Calculated properties

Within r²SCAN, LiNiSi (012) (Pnma) (no spin) is found to have a work function of 2.90 eV.

Ca₃Mg₂Cu₂As₄ (101̄4) (P3̄m1) was studied in r²SCAN, where its specific surface energy equals 0.88 J m⁻².

NH₄LiSeO₄ (Pna2₁) was studied in r²SCAN, without spin-orbit coupling, over all directions, where its electron effective mass m* equals 0.66 m_0.

Within r²SCAN with the gap of HSE06, with independent particles, InGaAl₅Sb₅As₂ (P1) is found to have a maximum refractive index over all polarization directions at a wavelength of 1310 nm of 3.36.

Rb₁₀Cu₂Cd₃Sn₃Sb₂ (Cmcm) was studied in r²SCAN, where its elastic shear modulus equals 7 GPa and its Young's modulus of elasticity equals 17 GPa.

TlBi₂ (P6/mmm) was studied in r²SCAN+rVV10, where its Young's modulus of elasticity equals 34 GPa.

Within HSE, Be₂NiSiSe₄ (I4̄) is found to have a calculated smallest valence-to-conduction band separation at the same k-point of 1.16 eV.

PaTa₂B₃O₁₂ (Fddd) was studied in r²SCAN, where its elastic shear modulus equals 132 GPa and its Young's modulus of elasticity equals 340 GPa.

Within r²SCAN, Pd₃SnO₈ (Pm) is found to have an elastic shear modulus of 43 GPa and a Young's modulus of elasticity of 109 GPa.

Within HSE, TiPo₂O₆ (Aea2) is found to have a total magnetic moment per atom of 0.00 Bohr magnetons per atom.

Cu₂TiTe₃ (Imm2) was studied in r²SCAN+rVV10, where its cell volume per atom equals 26.2 Å³/atom. When Cu2TiTe3 (C2/m) is measured, the volume is 23.34 Å³/atom (diffraction).

Ta3Ni2Ge (Fd-3m) was studied in r²SCAN, where its bulk elastic modulus equals 213 GPa.

Within r²SCAN+rVV10, the (10-11) surface of RhPS (R3) is found to have a specific surface energy of 1.43 J m⁻².

Co₁₃Ga₃ (Amm2) was studied in GGA-PBEsol, where its average current spin polarisation with electron–phonon scattering alone equals 92 %, its maximum spin polarization of the phonon-limited current over all directions equals 93 %, its absolute value of the average spin polarisation of the phonon-limited current equals 92 % and its electron-phonon resistivity at room temperature along the direction of highest conductivity equals 8.20 μΩ cm.

MoAs₂Te₂ (101̄3) (P3m1) was studied in r²SCAN+rVV10 (remark: perhaps lowered by a distortion), where its specific surface energy equals 0.80 J m⁻².

Be₂GeO₄ (I4̄2d) was studied in HSE, where its enthalpy of formation equals -2.31 eV atom⁻¹.

ordered ZnGa₀.₅Al₀.₅ (R3̄m) (start: r²SCAN) was studied in G0W0@r²SCAN, where its hot-electron lifetime at 2 eV (G0W0) equals 17.0 fs, its electron inelastic mean free path λ at 2 eV in the G0W0 approximation equals 21.1 nm, its G0W0 quasiparticle lifetime of holes 2 eV below the Fermi level equals 11.6 fs, its hot-hole inelastic mean free path λ_h at 2 eV from one-shot GW equals 14.9 nm and its electron inelastic mean free path λ at 5 eV in the G0W0 approximation equals 4.4 nm.

ZnGa₄ON₄ (R3m) (temperature: 300, grain: 20) was studied in Boltzmann equation in PET-MAD, on a structure that the potential relaxed and DFT didn't, where its coherence fraction κ_C/κ_L at room temperature (MLIP, BTE) equals 1.00 %, its 4ph share of the total scattering rate of heat-carrying phonons at room temperature (phonon BTE with an ML potential) equals 6.0 %, its phonon mean free path at which the normalized cumulative κ_L reaches 0.5 (BTE with an MLFF, T = 300 K) equals 157.1 nm, its κ_lat (a axis, 300 K, MLIP-BTE) equals 78.36 W/(m·K), its bb component of the lattice thermal conductivity tensor at room temperature (BTE with MLIP force constants) equals 78.36 W/(m·K) and its κ_L along c at room temperature (MLIP-BTE) equals 53.44 W/(m·K).

Within r²SCAN+U, FeW₂O₆ (P1̄) is found to have an enthalpy of formation of -1.94 eV atom⁻¹.

Within HSE06 with spin-orbit coupling where it matters, averaged at 300 K, over all directions, Si₃BC₃P (R3m) is found to have a direction-averaged hole mass from HSE06 of 0.69 m_0.

orthorhombic LaInO3 (Pnma) was studied in r²SCAN, where its calculated density equals 7.12 g/cc, its decomposition energy (negative if stable) equals -31 meV per atom and its cohesive energy of the solid equals 5.77 eV atom⁻¹.

Pd₅Te₄ (Pmm2) was studied in r²SCAN, where its spin polarization of the current (negative for minority spin) equals 0.00 %, its minimum plasma energy ħω_p over all directions equals 2.77 eV, its largest plasma energy ħω_p along any direction equals 3.65 eV, its ρλ product equals 17.1 10⁻¹⁶ Ω m², its ρλ figure of merit along the optimum axis equals 13.4 10⁻¹⁶ Ω m² and its resistivity–mean free path product along the least favorable axis equals 20.8 10⁻¹⁶ Ω m².

CsRbPbSnBi₂ (P2₁2₁2₁) (temperature: 300) was studied in r²SCAN, where its κ_L along c at room temperature (r2SCAN-BTE) equals 0.12 W/(m·K).

Within r²SCAN, RbHg₃Cd₃GeAs₃S₁₂ (101̄1) (R3) is found to have a specific surface energy of 0.36 J m⁻².

Ca5Sm2Rh (R-3m) (wavelength: 633, thickness: 10) was studied in GGA-PBEsol, where its mean absorption cross section per unit volume of a small sphere in water at wavelengths from 400 to 700 nm equals 36.0 μm² per μm³, its mean absorption cross section per unit volume of a small sphere in water at wavelengths from 700 to 1350 nm equals 7.7 μm² per μm³ and its mean interband contribution to Im ε between 800 and 2500 nm equals 24.7.

TlScSe2 (R-3m) (temperature: 900, bands: hse06, carriers: electrons, doping: 19) was studied in strained cells' stresses (r²SCAN), where its P-wave modulus (AMSET input) equals 86 GPa.

Ac₂Ge₂O₇ (P2₁/c) was studied in HSE, where its calculated E_g equals 5.34 eV.

Sr₄La₅C₁₈ (C2/m) was studied in r²SCAN, where its bulk elastic modulus equals 77 GPa.

Within r²SCAN, zinc-blende Ge₀.₅Si₀.₅ is found to have an elastic shear modulus of 64 GPa and a Young's modulus of elasticity of 153 GPa.

Sc₂ZnN (P4/nmm) was studied in r²SCAN, where its site magnetic moment (max.) equals 0.31 Bohr magnetons, its magnetisation μ_0M equals 0.21 T and its modulus of the electron spin polarization P(E_F) equals 45 %.

YNb₃O₆ (P6₃22) was studied in r²SCAN, where its optical permittivity ε_opt equals 8.11, its wavenumber of the lowest optical phonon at the Γ point equals 71 1/cm and its top of the phonon spectrum at Γ with the LO–TO correction applied equals 719 1/cm.

Sb₄AsTe₄ (0001) (P3̄m1) was studied in r²SCAN+rVV10, where its specific surface energy equals 0.25 J m⁻².